Ba3InAs3 (Pnma) was studied in HSE06, where its calculated E$_g$^dir equals 1.05 eV.
Within HSE06, AlTe (No. 12) is found to have a calculated E$_g$^dir of 2.32 eV.
ordered Rb₀.₅KNa₀.₅Mg₃SnO₆ (C2/m, #12) was studied in HSE06, where its calculated E$_g$^dir equals 5.05 eV.
Within HSE06, K$_4$BeP$_2$ (No. 166) is found to have a calculated E$_g$^dir of 1.86 eV.
Within r2SCAN+rVV10, AuAl3P2Te2 (P-4m2) is found to have a calculated E$_g$^dir of 0.72 eV.
CuAlBPN$_4$ (No. 82) was studied in r²SCAN, where its calculated E$_g$^dir equals 3.17 eV.
Cu2Se (P43212) was studied in r²SCAN, where its calculated E$_g$^dir equals 0.94 eV. Measurements on Cu2Se (fluorite, Fm-3m) find a band gap of 1.2 eV (300 K, direct, uncertain).
Sr$_3$InN$_3$ (No. 176) was studied in r2SCANh, where its calculated E$_g$^dir equals 1.31 eV, its calculated band-gap energy (incl. SOC) equals 1.18 eV, its calculated density equals 4.90 g/cm3 and its decomposition energy (negative if stable) equals 76 meV/atom.
Ba$_6$ZrO$_8$ (No. 225) was studied in HSE06, where its calculated E$_g$^dir equals 4.00 eV and its calculated band-gap energy (incl. SOC) equals 3.92 eV.
MgMo3S4 (P-1) was studied in HSE06, where its calculated E$_g$^dir equals 2.23 eV and its calculated band-gap energy (incl. SOC) equals 2.06 eV.
Within HSE06, HgIn$_2$SnS$_6$ (No. 141) is found to have a calculated E$_g$^dir of 1.89 eV.
Within HSE06, CdP2 (Pna21) is found to have a calculated E$_g$^dir of 2.43 eV and a calculated band-gap energy (incl. SOC) of 2.11 eV. Measurements on CdP2 (P43212) find a band gap of 2.06 eV (single crystal, 300 K).
Li$_2$Mg$_2$Si$_3$Te$_3$Se$_6$ (No. 1) was studied in HSE06, where its calculated E$_g$^dir equals 2.33 eV and its calculated band-gap energy (incl. SOC) equals 2.14 eV.
MoO$_3$ (No. 13) was studied in HSE06, where its calculated E$_g$^dir equals 3.14 eV. Experiment gives MoO3 (orthorhombic alpha-MoO3, Pnma) a smallest direct gap of 3.2 eV (nanostructure, diffuse reflectance spectroscopy).
Within HSE06, CrO₈ReTl (P-3) is found to have a calculated E$_g$^dir of 3.37 eV and a calculated band-gap energy (incl. SOC) of 3.37 eV.
Sr$_3$Si$_2$As$_4$ (No. 15) was studied in HSE06, where its calculated E$_g$^dir equals 1.50 eV and its calculated band-gap energy (incl. SOC) equals 1.47 eV.
Cd2Sb2O7 (Fd-3m) was studied in HSE06, where its calculated E$_g$^dir equals 2.38 eV.
Mg$_2$PtO$_4$ (No. 74) was studied in HSE06, where its calculated E$_g$^dir equals 2.90 eV and its calculated band-gap energy (incl. SOC) equals 2.97 eV.
Rb$_2$AgVSe$_4$ (No. 70) was studied in HSE06, where its calculated E$_g$^dir equals 2.10 eV and its calculated band-gap energy (incl. SOC) equals 1.96 eV.
Within HSE06, Bi$_4$O$_7$ (No. 2) is found to have a calculated E$_g$^dir of 2.32 eV and a calculated band-gap energy (incl. SOC) of 2.14 eV. Experimentally, it has a band gap of 1.82 eV (powder, UV-vis diffuse reflectance) and a band gap of 1.89 eV (optical gap quoted from earlier work).
GaIr(BO3)2 (R-3) was studied in HSE06, where its calculated E$_g$^dir equals 4.43 eV and its calculated band-gap energy (incl. SOC) equals 4.23 eV.
Within HSE06, ZnAl2Te2Se2 (C2) is found to have a calculated E$_g$^dir of 2.34 eV and a calculated band-gap energy (incl. SOC) of 2.20 eV.
Within HSE06, AgPS (No. 62) is found to have a calculated E$_g$^dir of 1.05 eV.
KSrSiTe$_3$ (No. 64) was studied in HSE06, where its calculated E$_g$^dir equals 2.81 eV and its calculated band-gap energy (incl. SOC) equals 2.60 eV.
Ag$_2$CdGeS$_4$ (No. 31) was studied in r2SCANh, where its calculated E$_g$^dir equals 1.74 eV, its calculated band-gap energy (incl. SOC) equals 1.73 eV, its calculated density equals 4.78 g/cm3 and its decomposition energy (negative if stable) equals -11 meV/atom. Experimentally, it has a density of 4.8334 g/cm³ (orthorhombic, Pmn2_1, X-ray density). Experimentally, Ag2CdGeS4 (orthorhombic, Pna2_1, Pna21) has a band gap of 2.32 eV.
Within HSE06, NaSiNS (No. 29) is found to have a calculated E$_g$^dir of 4.79 eV.
Cd3TeSe2 (P3m1) was studied in HSE06, where its calculated E$_g$^dir equals 0.97 eV.
Within r²SCAN, CuAlSnGeN$_4$ (No. 82) is found to have a calculated E$_g$^dir of 0.53 eV.
Rb$_5$Al$_{13}$O$_{22}$ (No. 146) was studied in HSE06, where its calculated E$_g$^dir equals 4.71 eV.
Within HSE06, BeAl$_2$SiO$_6$ (No. 14) is found to have a calculated E$_g$^dir of 6.99 eV.
BaAl$_2$O(BO$_3$)$_2$ (No. 11) was studied in HSE06, where its calculated E$_g$^dir equals 6.23 eV. As measured, BaAl2O(BO3)2 (R32) has an optical gap of 6.19 eV.
ordered Sn$_{0.75}$Si$_{0.25}$Se (No. 26) was studied in HSE06, where its calculated E$_g$^dir equals 1.29 eV and its calculated band-gap energy (incl. SOC) equals 0.93 eV.